Task: estimate the SevenNet-0 (machine-learned potential) result for Al8CuIr2Ni (#21).
Answer: E_f -0.58 eV atom⁻¹

Q: What does DFT-PBE give for Mg7ZnO8 (Cmmm) (-0.75% uniaxial strain along [100]) (remark: doubtful)?
A: The harmonic average of the effective mass of holes over crystal directions is 1.797 m0.

Q: What does PET-OMat-S (machine-learned potential) give for Ga2GdNi (#65)?
A: The frequency of the lowest Γ-point optical mode (negative values denote imaginary frequencies) is 64.12 1/cm.

Measurements on Si (Cmcm) find a = 3.818, b = 10.692, c = 12.637 Å (powder X-ray diffraction, on the paper's own axes) and a density of 2.163 g/cm³ (Si24).
Q: What does DFT-PBEsol give for open-framework Si (Si24) (Cmcm)?
A: The lattice constant a is 3.825 Å, the b lattice parameter is 10.70 Å, the lattice constant c is 12.65 Å, the density is 2.163 g/cm³, the mean NN distance is 2.339 Å and the shortest bond length from Si to its first coordination sphere is 2.335 Å.

In the lab, unstrained AsGa (F-43m) shows a volume of 22.59 Å³/atom (diffraction).
Q: What does DFT (LDA) give for 2H-AsGa (uniaxial strain ∥ [11-20]: -1.5%)?
A: The mean atomic volume is 22.1 Å^3/atom.

Q: What does rVV10 give for W3ReSe8 (P-6m2) (at 1.5 GPa)?
A: The near-Fermi-level density of states (DOS, window half-width ≈ 0.4 eV) is 0.260 states/eV per atom, the near-E_F spin polarization is 19.11 % and the largest on-site spin moment is 0.352 μ_B.

As measured, unstrained Ga3Ti (D022, I4/mmm) has a = 3.789, c = 8.734 Å.
Q: What does DFT-PBEsol give for D022-Ga3Ti (#139) (biaxial ε_∥ = +0.8%, (100) plane)?
A: The lattice constant c is 8.741 Å, the density is 6.953 g/cm³, the mean NN distance is 2.650 Å, the shortest bond length from Ga to its first coordination sphere is 2.650 Å and the distance from gallium to the furthest atom in its first coordination sphere is 2.888 Å.

Q: What does DFT-HSE06 give for a 2D sheet of Br3Cr?
A: The largest on-site spin moment is 3.119 μ_B.